Relaxed structures from a DFT study of Co on Zr's site in PbZrO3 (Pbam)

They can include metastable forms and reference structures, such as a clean host or a free molecule. Learned potentials proposed many of the starting structures, and made any amorphous part.

A periodic cell (CoO48Pb16Zr15, charge +6, atomic moments summing to 1 μB), relaxed in r2SCAN with forces of up to 0.14 eV/Å left:
80
Lattice="-5.9157 0 8.2202 5.9157 0 8.2202 0 11.8259 0" pbc="T T T"
O -0.05 3.414 1.522
O -0.146 9.031 1.857
Co 1.396 4.53 1.966
O 0.302 5.964 2.108
Zr -1.393 7.419 2.097
O 0.426 0.615 2.489
O 1.248 3.958 3.805
Pb 1.75 7.347 3.944
O -1.38 1.886 4.126
O -1.547 7.566 4.114
O 1.367 10.014 4.131
Pb -1.736 4.531 4.176
Pb 0.889 1.764 4.347
Pb -1.143 10.268 4.344
O 3.144 5.489 5.49
O 2.627 2.605 5.596
O 0.247 0.224 5.75
O -2.873 5.76 5.983
O -2.775 11.64 5.999
O 0.15 6.036 6.133
O 3.202 11.652 6.107
Zr -1.718 1.538 6.214
Zr 4.429 1.459 6.226
Zr 1.384 4.475 6.222
Zr -1.432 7.364 6.224
Zr 1.649 10.311 6.178
Zr -4.387 10.393 6.211
O -0.018 2.973 6.272
O -3.242 8.65 6.273
O -0.288 9.133 6.31
O -3.178 2.883 6.45
O 2.755 8.58 6.465
Pb 1.192 1.472 8.123
O 2.051 4.587 8.107
O -1.206 1.151 8.192
O 4.267 6.675 8.15
Pb 4.663 10.303 8.214
O 1.171 10.695 8.214
O 4.763 1.127 8.255
Pb -1.846 4.53 8.323
O -1.819 7.063 8.255
Pb -4.274 7.346 8.262
Pb 1.724 7.36 8.305
Pb -1.22 10.307 8.26
O -4.728 10.732 8.253
O -4.17 4.845 8.382
Pb -4.635 1.591 8.58
Pb 4.329 4.49 8.614
O 0.204 2.827 9.929
O 2.892 8.683 9.947
O 3.127 3.003 9.957
O -0.105 8.937 10.025
Zr -1.44 1.412 10.236
O -3.007 2.999 10.197
O 0.057 5.879 10.19
O -3.159 8.64 10.16
Zr 4.321 1.429 10.278
Zr 1.418 4.396 10.321
Zr -1.337 7.368 10.285
Zr -4.286 10.328 10.322
Zr 1.572 10.296 10.283
O 3.214 5.674 10.436
O -2.764 11.711 10.38
O 3.036 11.754 10.419
O 0.073 0.053 10.65
O -2.92 5.607 10.696
Pb -2.329 4.022 12.149
Pb 1.305 1.431 12.214
O -1.125 2.19 12.31
O -1.589 7.683 12.305
O 1.334 10 12.333
O 1.516 4.151 12.37
Pb -1.159 10.294 12.382
Pb 1.714 7.448 12.582
O 0.105 0.255 13.954
O 0.306 6.251 14.253
Zr -1.413 7.342 14.306
Zr 1.294 4.46 14.41
O -0.284 9.078 14.555
O -0.561 3.483 15.002

A periodic cell (CoO48Pb16Zr15, charge +6, atomic moments summing to 2.8 μB), relaxed in r2SCAN with forces of up to 0.15 eV/Å left:
80
Lattice="-5.9157 0 8.2202 5.9157 0 8.2202 0 11.8259 0" pbc="T T T"
O -0.065 3.677 1.711
O -0.143 9.008 1.717
Co 1.449 4.675 2.018
O 0.475 6.213 2.064
Zr -1.403 7.441 2.085
O 0.101 0.245 2.237
Pb -1.288 4.311 3.884
O 1.21 4.401 3.923
Pb 1.73 7.18 4.05
O -1.413 1.999 4.073
O -1.457 7.615 4.101
O 1.303 10.211 4.122
Pb 1.274 1.196 4.186
Pb -1.201 10.243 4.385
O 3.234 5.619 5.513
O 2.782 2.872 5.821
O 0.027 0.146 5.911
O -2.766 5.666 5.901
O -2.878 11.686 5.898
O 3.019 11.778 6.034
Zr -1.662 1.506 6.158
Zr 4.363 1.487 6.232
Zr 1.362 4.394 6.213
O 0.291 6.142 6.172
Zr -1.403 7.266 6.184
Zr 1.579 10.264 6.21
Zr -4.418 10.352 6.17
O -3.249 8.608 6.276
O -0.281 9.088 6.319
O -0.13 3.081 6.429
O 2.784 8.605 6.405
O -3.181 2.866 6.543
Pb 1.103 1.416 8.091
O 2.062 4.698 8.126
O -1.327 1.206 8.226
O 4.646 1.23 8.229
O 4.266 6.646 8.185
O -1.806 7.018 8.228
Pb 1.659 7.282 8.239
Pb -1.256 10.268 8.205
Pb 4.657 10.296 8.215
O 1.163 10.684 8.225
O -4.696 10.774 8.198
Pb -1.813 4.358 8.275
Pb -4.204 7.304 8.286
O -4.123 4.935 8.438
Pb -4.688 1.388 8.546
Pb 4.304 4.435 8.494
O 0.15 2.864 9.916
O 3.173 3.03 9.905
O 2.867 8.664 9.983
O -0.164 8.944 9.95
O 0.198 5.943 10.142
O -3.149 8.632 10.114
Zr 4.25 1.306 10.284
Zr -1.498 1.406 10.26
O -3.076 3.11 10.327
Zr 1.438 4.343 10.341
Zr -1.324 7.317 10.274
Zr 1.5 10.224 10.275
Zr -4.374 10.275 10.283
O -2.975 0.01 10.389
O 2.876 11.756 10.477
O 3.379 5.59 10.554
O -0.04 0.031 10.655
O -2.839 5.678 10.736
Pb -2.33 4.054 12.237
Pb 1.239 1.365 12.262
O -1.192 2.182 12.323
O -1.38 7.695 12.307
O 1.229 9.933 12.322
O 1.353 4.136 12.371
Pb -1.213 10.223 12.399
Pb 1.72 7.351 12.565
O 0.051 0.229 13.99
Zr -1.363 7.313 14.327
Zr 1.398 4.42 14.367
O 0.419 6.303 14.361
O -0.308 9.112 14.611
O -0.464 3.514 15.05

A periodic cell (CoO48Pb16Zr15, charge +5), relaxed in r2SCAN with forces of up to 0.23 eV/Å left:
80
Lattice="-5.9157 0 8.2202 5.9157 0 8.2202 0 11.8259 0" pbc="T T T"
O -0.077 8.917 1.749
O 0.462 2.738 1.891
Co 1.387 4.344 2.225
O -0.264 5.288 2.425
O -0.103 0.041 2.52
Pb 1.074 1.567 3.722
Pb -1.867 4.46 3.763
O 1.514 3.793 4.003
O -1.345 2.26 4.075
O -1.646 7.789 4.078
O 1.379 9.517 4.09
Pb -1.298 10.313 4.209
Pb 1.932 7.334 4.36
O 0.345 0.28 5.406
O -2.529 5.576 5.611
O 3.051 5.859 5.706
O 0.398 6.31 5.693
O 3.168 11.643 6.018
O -2.661 11.654 5.975
Zr -1.491 1.59 6.149
Zr -1.387 7.406 6.12
Zr 1.568 10.38 6.125
Zr 4.379 1.517 6.155
Zr -4.426 4.418 6.187
Zr 1.474 4.406 6.189
Zr -4.294 10.396 6.167
O 3.004 3.008 6.293
O -3.244 8.541 6.262
O 2.693 8.613 6.31
O -0.338 9.203 6.308
O -2.943 2.892 6.508
O 0.043 3.007 6.513
Pb 4.761 10.363 8.111
O 1.182 10.696 8.115
O -1.228 1.141 8.201
O 4.718 1.292 8.228
Pb -4.612 1.625 8.17
Pb 1.189 1.564 8.228
O 1.719 4.798 8.19
O -1.779 6.997 8.171
O 4.238 6.989 8.195
Pb 1.736 7.46 8.183
Pb -1.257 10.368 8.232
O -4.63 10.672 8.238
Pb -1.832 4.397 8.314
O -4.261 4.762 8.304
Pb -4.228 7.318 8.326
Pb 4.361 4.463 8.358
O 2.886 8.827 9.949
O -2.997 8.88 9.956
O -0.024 8.856 9.96
O 0.185 2.785 10.085
O 3.234 3.228 10.081
Zr 4.295 1.451 10.2
O -2.794 3.239 10.181
Zr 1.327 4.498 10.227
Zr -1.405 7.491 10.226
Zr -1.564 1.47 10.298
Zr 4.39 7.508 10.268
Zr -4.408 10.277 10.28
Zr 1.478 10.397 10.255
O 2.832 0.128 10.36
O -0.23 5.78 10.386
O -0.154 11.724 10.506
O 2.947 5.919 10.608
O -3.268 0.272 10.757
O -3.491 5.986 10.845
Pb -1.815 4.398 12.154
Pb 1.172 1.587 12.334
O -1.259 1.797 12.322
O 1.711 4.067 12.288
O -1.715 7.702 12.29
O 1.431 10.026 12.299
Pb 1.726 7.522 12.454
Pb -1.184 10.425 12.508
O 0.106 0.02 14.093
O 0.279 6.095 14.238
Zr -1.318 7.336 14.386
O 0.145 2.916 14.537
O -0.232 9.071 14.523

A periodic cell (CoO48Pb16Zr15, charge +5), relaxed in r2SCAN with forces of up to 0.22 eV/Å left:
80
Lattice="-5.9157 0 8.2202 5.9157 0 8.2202 0 11.8259 0" pbc="T T T"
O -0.06 8.901 1.749
O 0.369 2.849 1.82
Co 1.411 4.412 2.121
O -0.207 5.61 2.143
Zr -1.424 7.374 2.051
O -0.056 0.014 2.422
Pb 1.021 1.562 3.694
Pb -1.612 4.452 3.948
O -1.301 1.927 4.042
O 1.486 3.818 3.966
O -1.65 7.679 4.09
O 1.377 9.538 4.085
Pb -1.28 10.298 4.214
Pb 1.905 7.379 4.372
O 0.387 0.219 5.44
O 3.23 5.572 5.477
O 0.459 6.303 5.659
O -2.744 5.792 6
O -2.65 11.621 6.026
O 3.203 11.616 6.011
Zr -1.501 1.552 6.12
Zr 4.39 1.545 6.201
Zr -4.422 4.448 6.153
Zr 1.491 4.351 6.238
Zr -1.395 7.406 6.17
Zr -4.309 10.403 6.164
Zr 1.58 10.377 6.154
O 2.63 8.495 6.282
O -3.145 8.65 6.339
O -0.34 9.238 6.29
O -2.934 2.899 6.42
O 2.877 2.869 6.427
O -0.007 3.019 6.406
O -1.27 1.147 8.226
O 4.704 1.219 8.23
Pb -4.644 1.634 8.173
Pb 1.246 1.555 8.207
Pb -1.79 4.445 8.202
O 1.454 4.841 8.194
O 4.18 7.004 8.167
Pb -1.288 10.332 8.174
Pb 4.742 10.318 8.233
O -4.633 10.677 8.238
O 1.167 10.675 8.151
O -1.611 7.013 8.251
Pb -4.198 7.295 8.26
Pb 1.76 7.421 8.345
O -4.282 4.777 8.39
Pb 4.721 4.479 8.456
O -2.966 8.87 9.978
O 2.956 8.912 9.967
O 0.212 2.743 10.064
O 3.159 3.225 10.094
O 0.016 8.796 10.106
Zr 4.242 1.465 10.22
O -2.819 3.377 10.204
O 2.757 0.174 10.34
Zr -1.486 1.455 10.263
Zr 1.404 4.472 10.28
Zr -1.434 7.485 10.289
Zr -4.406 10.287 10.27
Zr 1.523 10.332 10.284
O 2.74 6.086 10.488
O -0.508 5.543 10.713
O -0.192 11.796 10.676
O -3.238 0.32 10.813
O -3.424 5.983 10.863
Pb -2.001 4.418 11.972
Pb 1.204 1.617 12.3
O -1.323 2.287 12.347
O -1.793 7.741 12.342
O 1.475 10.023 12.322
O 1.588 4.155 12.351
Pb 1.8 7.47 12.456
Pb -1.208 10.402 12.532
O 0.105 0.095 13.984
O 0.221 6.075 14.339
Zr -1.316 7.358 14.397
O -0.218 9.057 14.547
O 0.113 2.928 14.714

A periodic cell (CoO48Pb16Zr15, charge +5, atomic moments summing to 1.9 μB), relaxed in r2SCAN with forces of up to 0.18 eV/Å left:
80
Lattice="-5.9157 0 8.2202 5.9157 0 8.2202 0 11.8259 0" pbc="T T T"
O -0.087 8.972 1.808
O 0.474 2.755 1.851
Co 1.467 4.277 2.089
O -0.233 5.276 2.391
O -0.106 0.125 2.548
Pb 1.097 1.558 3.746
Pb -1.86 4.467 3.762
O 1.585 3.709 3.976
O -1.282 2.321 4.081
O -1.556 7.76 4.099
O 1.294 9.938 4.115
Pb 1.741 7.368 4.249
Pb -1.214 10.283 4.197
O 0.368 0.431 5.499
O -2.557 5.563 5.59
O 3.062 5.8 5.735
O 0.285 6.17 6.018
O 3.21 11.63 6.048
O -2.66 11.67 5.975
Zr -1.368 7.364 6.14
Zr 1.602 10.392 6.115
Zr 4.378 1.521 6.154
Zr -1.485 1.598 6.158
Zr -4.286 10.409 6.157
O 2.941 2.918 6.266
Zr 1.476 4.434 6.254
O -3.28 8.531 6.282
O 2.724 8.659 6.313
O -0.305 9.168 6.322
O -2.958 2.897 6.515
O -0.011 3.069 6.595
Pb -4.607 1.608 8.13
Pb 1.725 7.431 8.136
Pb 4.759 10.34 8.086
O 1.135 10.759 8.133
O -1.229 1.114 8.189
O 4.708 1.291 8.228
Pb 1.219 1.557 8.152
O 1.79 4.782 8.231
O -1.859 7.006 8.184
O 4.239 7 8.208
Pb -1.234 10.353 8.195
O -4.631 10.695 8.228
Pb -1.76 4.411 8.262
O -4.38 4.671 8.34
Pb -4.24 7.383 8.26
Pb 4.438 4.523 8.392
O -0.024 8.871 9.925
O 0.168 2.799 10.044
O 2.881 8.847 9.974
O -2.818 3.189 10.068
O 3.258 3.251 10.142
O -3.058 8.819 10.056
Zr 4.285 1.459 10.187
Zr 1.328 4.481 10.239
Zr -1.377 7.495 10.231
Zr -1.535 1.456 10.267
O -0.207 5.782 10.323
Zr 4.377 7.539 10.265
Zr -4.397 10.311 10.305
Zr 1.477 10.405 10.251
O 2.822 0.141 10.361
O -3.44 5.665 10.643
O 2.982 5.921 10.65
O -0.168 11.738 10.555
O -3.288 0.343 10.749
Pb -1.846 4.336 12.182
Pb 1.156 1.557 12.323
O -1.27 1.857 12.31
O 1.658 4.07 12.304
O -1.596 7.613 12.268
O 1.401 10.015 12.298
Pb 1.699 7.504 12.488
Pb -1.168 10.377 12.531
O 0.126 0.035 14.068
O 0.298 6.114 14.274
Zr -1.375 7.31 14.331
Zr 1.47 4.404 14.392
O 0.124 2.913 14.527
O -0.238 9.065 14.516

A periodic cell (CoO48Pb16Zr15, charge +5, atomic moments summing to 3.6 μB), relaxed in r2SCAN with forces of up to 0.15 eV/Å left:
80
Lattice="-5.9157 0 8.2202 5.9157 0 8.2202 0 11.8259 0" pbc="T T T"
O 0.482 2.856 1.841
O -0.066 8.925 1.765
Co 1.473 4.357 2.085
O -0.211 5.356 2.368
O -0.054 0.105 2.503
Pb -1.817 4.452 3.731
Pb 1.226 1.571 3.873
O 1.551 4.003 3.961
O -1.324 2.329 4.115
O -1.559 7.738 4.097
O 1.314 9.979 4.098
Pb 1.75 7.386 4.245
Pb -1.17 10.333 4.215
O -2.511 5.502 5.567
O 0.146 0.242 5.702
O 3.106 5.78 5.734
O -2.782 11.736 5.947
O 0.315 6.192 6.03
O 3.136 11.685 6.011
Zr 4.367 1.526 6.15
Zr -1.37 7.351 6.124
Zr 1.568 10.401 6.135
Zr -1.515 1.558 6.167
Zr 1.458 4.448 6.22
Zr -4.326 10.385 6.16
O 2.931 2.946 6.271
O -3.257 8.537 6.3
O 2.713 8.639 6.298
O -0.286 9.112 6.349
O -2.981 2.932 6.628
O -0.044 3.103 6.61
Pb 1.209 1.55 8.136
Pb 1.714 7.439 8.12
Pb 4.745 10.316 8.13
O -1.221 1.126 8.197
O 4.684 1.297 8.24
Pb -4.629 1.597 8.162
Pb -1.862 4.4 8.242
O 1.822 4.797 8.215
O -1.858 6.868 8.169
O 4.221 6.992 8.203
Pb -1.222 10.335 8.201
O -4.694 10.707 8.206
O 1.175 10.706 8.181
Pb 4.375 4.487 8.334
Pb -4.246 7.349 8.297
O -4.308 4.753 8.403
O -0.058 8.868 9.937
O 0.2 2.792 9.995
O -3.048 8.794 9.987
O 2.897 8.816 10.01
O -2.811 3.267 10.105
O 3.295 3.264 10.146
Zr 4.337 1.441 10.227
Zr 1.328 4.469 10.219
Zr -1.504 1.414 10.256
O -0.23 5.741 10.332
Zr -1.408 7.457 10.25
Zr 4.419 7.504 10.264
Zr -4.369 10.336 10.28
Zr 1.516 10.37 10.256
O 2.86 0.13 10.428
O -3.124 0.189 10.489
O -3.344 5.791 10.601
O -0.087 11.784 10.607
O 2.988 5.897 10.668
Pb -1.923 4.379 12.143
Pb 1.162 1.474 12.282
O -1.32 1.92 12.297
O 1.626 4.06 12.289
O -1.575 7.614 12.273
O 1.373 9.982 12.304
Pb 1.731 7.521 12.466
Pb -1.199 10.357 12.523
O 0.075 0.038 14.017
Zr 1.455 4.378 14.299
O 0.309 6.096 14.294
Zr -1.36 7.316 14.349
O -0.255 9.074 14.526
O 0.108 2.919 14.582

A periodic cell (CoO48Pb16Zr15, charge +4, atomic moments summing to 1 μB), relaxed in r2SCAN with forces of up to 0.19 eV/Å left:
80
Lattice="-5.9157 0 8.2202 5.9157 0 8.2202 0 11.8259 0" pbc="T T T"
O 0.409 2.775 1.83
O -0.046 8.872 1.771
Co 1.422 4.37 2.136
O -0.113 5.403 2.155
O -0.061 11.803 2.458
Pb 1.014 1.543 3.695
O 1.455 3.797 3.932
Pb -1.612 4.483 3.932
O -1.277 1.915 4.051
O -1.675 7.691 4.102
O 1.402 9.469 4.11
Pb -1.29 10.317 4.263
Pb 1.916 7.32 4.393
O 0.407 0.21 5.419
O 3.011 5.851 5.705
O 0.335 6.265 5.652
O -2.81 5.796 5.949
O -2.644 11.622 6.014
Zr -1.498 1.564 6.13
O 3.217 11.582 6.066
Zr 4.393 1.506 6.183
O 2.967 2.949 6.246
Zr 1.502 4.379 6.208
Zr -1.421 7.388 6.187
Zr -4.299 10.392 6.189
Zr 1.576 10.361 6.175
O -3.199 8.61 6.304
O -0.349 9.212 6.32
O -2.925 2.916 6.438
O 0.024 2.989 6.432
O 2.664 8.572 6.354
O 1.181 10.676 8.15
O -1.228 1.137 8.211
O 4.722 1.183 8.241
Pb -4.639 1.617 8.161
O 1.626 4.743 8.184
O -1.708 7.01 8.241
O 4.205 6.986 8.215
Pb -1.267 10.341 8.247
Pb 4.752 10.371 8.167
Pb 1.174 1.576 8.252
Pb -1.786 4.4 8.296
Pb 1.74 7.407 8.271
O -4.623 10.653 8.252
Pb -4.194 7.264 8.366
Pb 4.483 4.479 8.494
O -4.195 4.726 8.464
O -0.011 8.836 10.01
O 2.913 8.835 9.962
O -2.968 8.88 9.96
O 0.186 2.761 10.1
O 3.185 3.162 10.108
Zr 4.256 1.423 10.227
O -2.775 3.244 10.192
Zr -1.554 1.462 10.308
Zr 1.392 4.493 10.282
Zr -1.396 7.466 10.284
Zr 4.403 7.477 10.283
Zr -4.411 10.253 10.287
Zr 1.474 10.354 10.29
O 2.801 0.104 10.361
O -0.243 5.743 10.422
O 2.936 5.917 10.517
O -0.154 11.725 10.546
O -3.273 0.286 10.811
O -3.425 6.018 10.851
Pb -1.761 4.399 12.152
Pb 1.154 1.572 12.301
O -1.236 1.812 12.342
O -1.733 7.709 12.338
O 1.448 10.005 12.326
O 1.508 4.134 12.356
Pb -1.19 10.411 12.544
Pb 1.767 7.458 12.554
O 0.132 0.034 14.07
O 0.173 6.032 14.346
Zr 1.478 4.428 14.369
Zr -1.346 7.345 14.429
O -0.233 9.065 14.539
O 0.115 2.893 14.676

A periodic cell (CoO48Pb16Zr15, charge +4, atomic moments summing to 1 μB), relaxed in r2SCAN with forces of up to 0.19 eV/Å left:
80
Lattice="-5.9157 0 8.2202 5.9157 0 8.2202 0 11.8259 0" pbc="T T T"
O 0.149 3.392 1.728
O -0.326 9.122 1.906
Zr -1.366 7.333 2.02
O 0.23 6.009 2.127
O 0.07 0.176 2.288
Pb -1.272 4.306 3.682
O 1.404 4.207 3.949
Pb 1.184 1.286 4.111
O -1.285 1.849 4.106
Pb 1.766 7.244 4.078
O -1.613 7.712 4.133
O 1.292 10.107 4.075
Pb -1.194 10.15 4.12
O 3.293 5.633 5.594
O 0.111 0.166 5.959
O 2.957 2.972 6.039
O 0.263 6.102 5.989
O -2.892 11.698 6.021
Zr -1.607 1.452 6.127
O -2.861 5.847 6.088
Zr -1.342 7.282 6.141
O 3.045 11.735 6.053
Zr 4.389 1.458 6.231
Zr 1.535 10.303 6.164
Zr 1.398 4.402 6.256
O 2.697 8.608 6.31
O -0.316 9.098 6.299
O -0.021 3.005 6.454
O -2.988 2.968 6.56
O -3.314 8.633 6.581
Pb -3.973 7.138 8.024
Pb 1.112 1.415 8.083
Pb -1.302 10.264 8.14
O -1.281 1.19 8.229
Pb -1.675 4.296 8.234
O 1.744 4.763 8.189
O -1.701 7.003 8.24
O 4.114 7.168 8.218
Pb 4.599 10.268 8.228
O 1.148 10.608 8.232
O -4.857 10.741 8.201
O 4.601 1.314 8.267
Pb 4.503 4.376 8.27
Pb 1.719 7.37 8.299
Pb -4.751 1.663 8.4
O -4.044 4.984 8.514
O -3.429 8.449 9.809
O 0.128 2.876 9.976
O -0.321 9.044 10.076
Zr -1.54 1.406 10.237
O -2.987 3.122 10.243
O 3.174 3.105 10.225
O 2.698 8.669 10.18
Zr -4.445 10.319 10.198
Zr 4.242 1.334 10.317
Zr 1.467 4.402 10.272
Co -4.383 4.554 10.288
O 0.159 6.043 10.349
Zr -1.366 7.322 10.305
Zr 1.435 10.278 10.31
O -2.94 11.743 10.396
O 2.857 11.786 10.47
O 3.069 5.876 10.598
O -0.04 0.092 10.7
O -2.87 5.68 10.79
Pb 1.174 1.483 12.231
Pb 1.835 7.312 12.192
O -1.268 2.145 12.319
Pb -2.275 4.081 12.271
O -1.602 7.759 12.314
O 1.328 4.265 12.371
O 1.255 9.965 12.365
Pb -1.252 10.281 12.406
O 0.039 0.18 13.956
Zr 1.492 4.419 14.321
Zr -1.398 7.4 14.379
Zr 1.461 10.391 14.396
O -0.353 9.149 14.562
O 0.335 6.244 14.782
O 0.01 3.077 14.877

A periodic cell (CoO48Pb16Zr15, charge +4, atomic moments summing to 2.8 μB), relaxed in r2SCAN with forces of up to 0.16 eV/Å left:
80
Lattice="-5.9157 0 8.2202 5.9157 0 8.2202 0 11.8259 0" pbc="T T T"
O 0.357 2.971 1.71
O -0.036 8.855 1.678
Co 1.425 4.454 2.102
O -0.158 5.565 2.083
Zr -1.453 7.419 2.061
O 0.011 11.817 2.474
O 1.332 4.108 3.857
Pb -1.552 4.47 3.882
Pb 1.171 1.529 3.965
O -1.306 1.901 4.097
O -1.685 7.642 4.106
O 1.394 9.499 4.085
Pb -1.27 10.317 4.311
Pb 1.927 7.354 4.415
O 0.157 0.043 5.665
O 3.026 5.847 5.678
O 0.36 6.286 5.662
O -2.738 5.667 6.01
O -2.731 11.625 5.996
O 3.109 11.653 5.973
Zr -1.52 1.494 6.143
Zr 4.376 1.485 6.166
O 2.969 2.98 6.155
Zr 1.497 4.406 6.185
Zr -1.434 7.37 6.197
Zr -4.35 10.37 6.181
Zr 1.524 10.357 6.204
O 2.642 8.545 6.312
O -3.208 8.598 6.325
O 0.03 2.972 6.382
O -0.335 9.131 6.357
O -3.006 2.833 6.616
O -1.19 1.142 8.223
O 4.724 1.19 8.249
Pb 1.17 1.594 8.229
Pb -4.707 1.668 8.186
O 1.589 4.727 8.162
O -1.687 6.973 8.246
O 4.164 7.024 8.2
Pb 4.732 10.311 8.215
O 1.235 10.63 8.195
O -4.678 10.768 8.233
Pb -1.765 4.391 8.258
Pb 1.749 7.408 8.272
Pb -1.276 10.321 8.26
Pb -4.209 7.321 8.418
Pb 4.524 4.434 8.455
O -4.185 4.786 8.545
O -2.99 8.848 9.884
O 2.916 8.812 10.006
O -0.043 8.87 10.042
O 0.216 2.766 10.071
O 3.249 3.171 10.119
O -2.83 3.27 10.235
Zr -1.546 1.43 10.296
Zr 4.319 1.395 10.294
Zr 1.42 4.486 10.261
Zr -1.396 7.448 10.28
Zr -4.383 10.31 10.283
Zr 1.52 10.337 10.286
O 2.861 0.085 10.428
O -0.215 5.748 10.454
O 2.896 5.949 10.513
O -3.033 0.051 10.568
O -0.061 11.785 10.605
O -3.432 6.111 10.81
Pb -1.729 4.374 12.144
Pb 1.168 1.474 12.245
O -1.247 1.839 12.332
O -1.733 7.728 12.334
O 1.427 9.964 12.333
O 1.512 4.105 12.352
Pb 1.793 7.499 12.445
Pb -1.221 10.402 12.493
O 0.087 0.038 14.027
Zr 1.498 4.425 14.308
O 0.159 5.982 14.335
Zr -1.335 7.327 14.431
O -0.242 9.056 14.574
O 0.115 2.89 14.765

A periodic cell (CoO48Pb16Zr15, charge +3, atomic moments summing to 1.9 μB), relaxed in r2SCAN with forces of up to 0.16 eV/Å left:
80
Lattice="-5.9157 0 8.2202 5.9157 0 8.2202 0 11.8259 0" pbc="T T T"
O 0.274 3.116 1.605
O -0.139 8.967 1.758
O 0.029 5.766 2.023
Zr -1.392 7.347 2.016
O 0.016 0.101 2.32
O 1.356 4.089 3.811
Pb -1.643 4.405 3.887
Pb 1.123 1.438 4.062
O -1.333 1.89 4.074
Pb 1.757 7.381 4.118
O -1.598 7.67 4.078
O 1.293 10.024 4.074
Pb -1.173 10.251 4.222
O 3.106 5.68 5.483
O 0.077 0.095 5.783
O 2.973 3.021 5.925
O -2.827 5.784 5.916
O 3.058 11.756 5.946
O 0.203 6.093 5.982
O -2.864 11.714 5.973
Zr -1.573 1.485 6.123
Zr -4.391 10.371 6.126
Zr 1.56 10.359 6.143
Zr 4.406 1.5 6.159
Zr 1.372 4.439 6.239
Zr -1.41 7.332 6.159
O 2.662 8.601 6.292
O -3.234 8.65 6.298
O -0.301 9.114 6.294
O 0.046 2.934 6.36
O -2.951 2.944 6.566
Pb 1.187 1.508 8.124
O 4.154 7.08 8.148
O -1.195 1.148 8.198
O 4.617 1.301 8.192
Pb -4.677 1.653 8.204
O 1.711 4.696 8.168
O -1.773 7.043 8.218
Pb -4.192 7.37 8.226
Pb 4.713 10.222 8.218
Pb -1.241 10.277 8.163
O -4.738 10.686 8.167
O 1.156 10.687 8.193
Pb -1.811 4.452 8.251
Pb 1.784 7.429 8.272
Pb 4.543 4.411 8.413
O -4.171 4.833 8.377
O 0.276 2.746 9.98
O -3.136 8.707 10.026
O 2.87 8.804 10.002
O -0.118 8.912 9.98
O 3.279 3.199 10.129
Zr -1.492 1.414 10.211
O -2.918 3.17 10.169
Co -4.456 4.446 10.202
Zr -4.373 10.357 10.24
Zr 4.3 1.394 10.254
Zr 1.414 4.455 10.256
Zr -1.389 7.385 10.279
Zr 1.513 10.312 10.266
O -2.959 0.031 10.44
O 2.821 0.095 10.394
O -0.123 5.78 10.422
O 2.942 5.95 10.503
O -0.08 0.009 10.677
O -3.058 5.697 10.676
Pb 1.209 1.522 12.197
O -1.246 2.22 12.245
Pb -2.324 4.141 12.189
O 1.633 4.107 12.324
O -1.651 7.738 12.279
O 1.312 9.96 12.295
Pb 1.82 7.425 12.41
Pb -1.23 10.338 12.412
O 0.006 0.11 13.907
Zr 1.455 4.444 14.31
O 0.155 6.033 14.288
Zr -1.396 7.337 14.311
O -0.286 9.058 14.529
O 0.104 2.929 14.738

A periodic cell (CoO48Pb16Zr15, charge +3, atomic moments summing to 1.9 μB), relaxed in r2SCAN with forces of up to 0.14 eV/Å left:
80
Lattice="-5.9157 0 8.2202 5.9157 0 8.2202 0 11.8259 0" pbc="T T T"
O -0.171 8.982 1.83
O 0.41 2.85 1.97
O 0.289 5.48 2.311
O 0.1 0.191 2.55
Pb 0.769 1.805 4.012
O 1.696 3.836 3.962
Pb 1.769 7.319 3.987
O -1.448 1.937 4.058
Pb -1.763 4.596 4.109
O -1.622 7.645 4.096
O 1.344 9.926 4.106
Pb -1.119 10.337 4.196
O 0.214 0.245 5.523
O 2.951 5.872 5.683
O -2.896 5.848 5.893
O 0.093 6.01 6.001
O -2.766 11.696 6.024
O 0.175 2.864 6.109
Zr 1.582 10.39 6.13
O 3.109 11.729 6.086
Zr -1.59 1.539 6.185
Zr 4.393 1.522 6.177
Zr 1.478 4.482 6.218
Zr -1.402 7.393 6.172
Zr -4.357 10.403 6.174
O -3.269 8.616 6.31
O -0.302 9.166 6.321
O 3.114 3.086 6.422
O 2.734 8.723 6.427
O -2.864 3.032 6.48
Pb 4.712 10.315 8.124
O -1.148 1.199 8.181
Pb 1.225 1.519 8.223
O 1.739 4.785 8.199
O 4.149 7.009 8.202
O -1.797 7.075 8.217
Pb 1.666 7.442 8.157
Pb -1.265 10.344 8.236
O -4.728 10.661 8.221
O 1.104 10.76 8.165
O 4.796 1.197 8.251
Pb -4.643 1.613 8.306
Pb 4.215 4.414 8.316
Pb -1.825 4.474 8.337
Pb -4.202 7.358 8.286
O -4.208 4.683 8.397
O 3.101 3.051 9.963
O 2.772 8.762 9.973
O -0.147 8.947 9.961
O 0.193 2.813 10.102
O -2.842 3.132 10.075
O -3.155 8.707 10.06
Zr 4.246 1.425 10.217
Zr 4.311 7.534 10.244
O 2.901 0 10.331
Zr -1.554 1.465 10.285
Co -4.352 4.352 10.322
Zr 1.421 4.466 10.299
Zr -1.401 7.408 10.27
Zr -4.363 10.353 10.298
Zr 1.439 10.365 10.28
O -2.968 0.025 10.373
O -0.041 5.878 10.382
O 3.106 5.794 10.534
O -0.036 0.004 10.605
O -3.012 5.743 10.597
Pb -1.755 4.409 12.223
Pb 1.121 1.549 12.292
O -1.339 1.812 12.331
O -1.675 7.693 12.298
O 1.351 9.997 12.313
O 1.634 4.141 12.363
Pb -1.202 10.404 12.48
Pb 1.691 7.463 12.601
O 0.061 0.025 14.017
O 0.097 6.023 14.276
Zr 1.419 4.438 14.42
Zr -1.456 7.368 14.366
O -0.26 9.055 14.514
O 0.158 2.857 14.615
